tetragonal ordered Na<sub>0.5</sub>Li<sub>0.5</sub>Br [P4/mmm], keeping the NaLiCl<sub>2</sub> lattice by DFT (PBEsol) -> average nearest-neighbor distance 2.688 Å, ⟨d⟩ from the Br site to its 6 NNs 2.689 Å
orthorhombic Gd<sub>3</sub>Fe<sub>4</sub>Ge<sub>4</sub> [Immm] by PBE+U -> magnetic moment 1.2 Bohr magnetons per atom
WSSe, freestanding sheet, strained -2% along both in-plane axes by DFT (PBE) -> lowest optical phonon frequency at Γ (imaginary shown as negative) 191.1 cm^-1
tetragonal AlInB<sub>2</sub>Sb<sub>4</sub> [P-4m2] by PET-OMat-S (machine-learned potential) -> average volume per atom 25 Å3/atom
tetragonal ordered GaP<sub>0.5</sub>As<sub>0.5</sub> [P-4m2], +1% biaxial strain parallel to (100) by PW91 -> reciprocal of the direction-averaged inverse hole effective mass 0.093 m₀, strain-induced change in total energy 2.349 meV/atom, average in-plane normal stress (+ tensile, − compressive) 1.511 GPa
orthorhombic GaAlPSb [Pmm2], -1% biaxial strain parallel to (010) by DFT (PBEsol) -> a-axis lattice constant 4.048 Å, b 4.120 Å, c-axis lattice parameter 5.744 Å, crystallographic density D<sub>x</sub> 4.324 g/cm³, average nearest-neighbor distance 2.452 Å, shortest bond length from Sb to its first coordination sphere 2.588 Å
monoclinic Na<sub>5</sub>InGe<sub>2</sub> [P2<sub>1</sub>/m] by DFT (PBEsol) -> shortest bond length from In to its first coordination sphere 2.523 Å, maximum first-shell bond length around indium 2.542 Å
trigonal HfZrSiN<sub>3</sub> [P3m1] by SevenNet-l3i5 (machine-learned potential) -> average volume per atom 11 Å3/atom
tetragonal HfSnO<sub>4</sub> [P-4m2] by DFT (PBEsol) (remark: doubtful: it includes the strain energy of another functional's geometry) -> E<sub>form</sub> -2.6 eV per atom
beta-Si3N4 [P63/m] by hybrid DFT (HSE06) -> calculated VBM–CBM gap 5.8 eV; vs experiment: Si3N4 (amorphous): band gap = 5.0 eV (stoichiometric)
orthorhombic SnGe<sub>2</sub>SiO<sub>8</sub> [Cmmm] by DFT (PBEsol) (remark: without LO-TO splitting) -> top zone-centre optical mode 833 cm^-1
tetragonal LaIrSi<sub>3</sub> [I4mm], -2.25% biaxial strain parallel to (110) by DFT (r2SCAN) -> a-axis lattice constant 4.282 Å, c-axis lattice parameter 9.646 Å, crystallographic density D<sub>x</sub> 7.807 g/cm³, average nearest-neighbor distance 2.514 Å, shortest bond length from Si to its first coordination sphere 2.357 Å, maximum first-shell bond length around silicon 2.570 Å; vs experiment: unstrained LaIrSi3 (BaNiSn3 type, I4mm): a = 4.278, c = 9.831 Å (powder x-ray diffraction)
monoclinic InCu<sub>7</sub>O<sub>4</sub> [C2/m] by DFT (r2SCAN) -> reciprocal of the direction-averaged inverse hole effective mass 1.508 m₀
cubic CaF<sub>2</sub> [Fm-3m], (001) plane strained biaxially by -3%, remaining dimensions unchanged by GW (G₀W₀@LDA) -> calculated VBM–CBM gap 11.3 eV; vs experiment: unstrained CaF2 (Fm-3m): band gap = 12.0 eV (approximate value)
cubic ordered PbTe<sub>0.75</sub>Se<sub>0.25</sub> [P-43m] by DFT-LDA -> average volume per atom 43 Å3/atom
rhombohedral Hf<sub>4</sub>TiCN<sub>4</sub> [R3m] by MACE-MPA-0 (machine-learned potential) -> second-order elastic constant C<sub>44</sub> 158.5 GPa, Voigt-Reuss-Hill Poisson ratio ν<sub>VRH</sub> 0.262, longitudinal sound speed in the polycrystalline material 6.281 km/s, aggregate shear-wave velocity V<sub>S</sub> 3.566 km/s, Debye temperature from elastic constants 524.2 K; vs experiment: Hf4TiCN4 (alloy, Fm-3m): Poisson's ratio = 0.25 (sound velocity)